Calculated properties

When Sn-site Ga in monoclinic F2 H2 Sn1 (No. 4) (1 in 6) is calculated with DD-RSH-CAM (remark: doubtful), the calculated widest gap near the Fermi level is 4.028 eV. When S-site O in chalcopyrite copper aluminum sulfide (No. 122) (1 in 16) is calculated with HSE12s, the calculated widest gap near the Fermi level is 3.190 eV and the calculated gap between filled and empty levels is 3.190 eV. In experiments on undoped CuAlS2 (I-42d), the band gap is 3.6 eV (direct). When a neutral O vacancy (next to 2 Cd and 2 Zn) in MgCdZnO3 (P-4m2) (48-atom cell) is calculated with DFT-HSE06, the calculated widest gap near the Fermi level is 1.563 eV and the calculated gap between filled and empty levels is 1.563 eV. We ran DFT-HSE06 on rhombohedral Al4 As1 Ga4 P7 (No. 160) and found that its calculated widest gap near the Fermi level is 1.758 eV and its calculated gap between filled and empty levels is 1.758 eV. When Cu-site Cr in stannite Cu2CdSiTe4 (No. 121) (1 in 8) is calculated with evGW@r2SCAN, the calculated widest gap near the Fermi level is 0.372 eV and the calculated gap between filled and empty levels is 0.372 eV. When O-site P (next to 3 Nb) in R-niobia (No. 12) (1 in 30) is calculated with DSH, the calculated widest gap near the Fermi level is 2.979 eV, the calculated gap between filled and empty levels is 2.979 eV, the net spin moment of the cell is 1 μB and the largest spin moment on one atom is 0.524 μB. In experiments on Nb2O5 (phase not stated), the band gap is 3.4 eV (n-type). When In-site Si (site 3 of 6) in a sheet of Ga2 In6 Se7 Te1 (1 in 12) is calculated with r2SCAN-L, the calculated widest gap near the Fermi level is 1.454 eV and the calculated gap between filled and empty levels is 0.000 eV. We ran DFT-HSE06 on Ta-site Cr in cubic KTaO3 (potassium tantalum oxide) (No. 221) (25% Cr) and found that its calculated widest gap near the Fermi level is 2.328 eV, its calculated gap between filled and empty levels is 2.328 eV, its net spin moment of the cell is 1 μB and its largest spin moment on one atom is 1.045 μB. In experiments on undoped KTaO3 (cubic perovskite, Pm-3m), the band gap is 3.65 eV (77 K, second of two analyses of same data, Faraday effect). When Ti substituting for Zr in K2PbZrTe4 (P2/m) (1 in 4) is calculated with DFT-HSE06, the calculated widest gap near the Fermi level is 0.627 eV and the calculated gap between filled and empty levels is 0.627 eV. We ran M06-SX on Br-site Cl (5-fold site) in orthorhombic Br4 Fe1 Na2 (No. 65) (12.5% Cl) and found that its calculated widest gap near the Fermi level is 4.555 eV, its calculated gap between filled and empty levels is 4.555 eV, its net spin moment of the cell is 8 μB and its largest spin moment on one atom is 3.700 μB. When Hg-site Ag in monoclinic Cu1 F5 Hg1 (No. 12) (1 in 4) is calculated with DFT-HSE06, the calculated widest gap near the Fermi level is 2.199 eV, the calculated gap between filled and empty levels is 2.199 eV, the net spin moment of the cell is 1 μB and the largest spin moment on one atom is 1.287 μB. When neutral P on the As site in a sheet of As1 P5 (30-atom cell) is calculated with DFT-r2SCAN, the calculated widest gap near the Fermi level is 1.211 eV and the calculated gap between filled and empty levels is 1.211 eV. When Zn-site Al (site 1 of 2) in trigonal Cd1 Hg3 S6 Zn2 (No. 156) (12.5% Al) is calculated with DFT-HSE06, the calculated widest gap near the Fermi level is 1.000 eV and the calculated gap between filled and empty levels is 0.000 eV. We ran DFT-r2SCAN on cubic Gd2 O4 Sr1 (No. 227) and found that its calculated widest gap near the Fermi level is 3.682 eV and its calculated gap between filled and empty levels is 3.682 eV. We ran r2SCAN0 on monoclinic Cl1 N5 S5 (No. 15) and found that its calculated widest gap near the Fermi level is 2.985 eV and its calculated gap between filled and empty levels is 2.985 eV. When zeta-vanadia (No. 12) is calculated with DD-RSH-CAM, the calculated widest gap near the Fermi level is 4.090 eV and the calculated gap between filled and empty levels is 4.090 eV. As measured, V2O5 (orthorhombic layered (Pmmn)) has an optical gap of 2.3 eV (single crystal, 300 K, transmission EELS). When Mo substituting for Si in CdI2-type SiS2 (P-3m1) (1 in 9) is calculated with DFT-HSE06 (remark: doubtful), the calculated widest gap near the Fermi level is 0.969 eV. We ran DFT-PBEsol on a neutral Se-on-Fe antisite in FeSeO3F (P21/c) (48-atom cell) (remark: not the ground state) and found that its calculated widest gap near the Fermi level is 0.564 eV and its calculated gap between filled and empty levels is 0.000 eV. When a neutral O-site vacancy (site 3 of 4) in monoclinic Cd1 O4 Zn3 (No. 4) (32-atom cell) is calculated with DSH, the calculated widest gap near the Fermi level is 3.146 eV and the calculated gap between filled and empty levels is 3.146 eV. In experiments on Cd1 O4 Zn3 (alloy, P63mc), the band gap is 2.46 eV (film, near-band-edge luminescence). When rhombohedral Cd1 Ge8 Mg15 O32 (No. 166) is calculated with DFT-r2SCAN, the calculated widest gap near the Fermi level is 3.565 eV and the calculated gap between filled and empty levels is 3.565 eV. We ran N12-SX on Mg-site Ta in tetragonal MgC2 (magnesium dicarbide) (No. 136) (1 in 16) and found that its calculated widest gap near the Fermi level is 2.311 eV, its calculated gap between filled and empty levels is 0.991 eV, its net spin moment of the cell is 1 μB and its largest spin moment on one atom is 0.511 μB. We ran M06-SX on a neutral Hg-on-Te antisite (site 1 of 6) in Mg2Cd5HgTe8 (Cm) (32-atom cell) (remark: doubtful: the k-points may have missed a band edge, or a crossing of bands) and found that its calculated widest gap near the Fermi level is 0.315 eV and its calculated gap between filled and empty levels is 0.315 eV. We ran mBJ on a neutral Al vacancy (site 2 of 4) in Ga3Al4As2Sb5 (P1) (28-atom cell) and found that its calculated widest gap near the Fermi level is 0.821 eV and its calculated gap between filled and empty levels is 0.000 eV. When Sc-site Sn in orthorhombic Cl1 S1 Sc1 (No. 59) (1 in 8) is calculated with MS-B86bl, the calculated widest gap near the Fermi level is 1.033 eV and the calculated gap between filled and empty levels is 0.034 eV.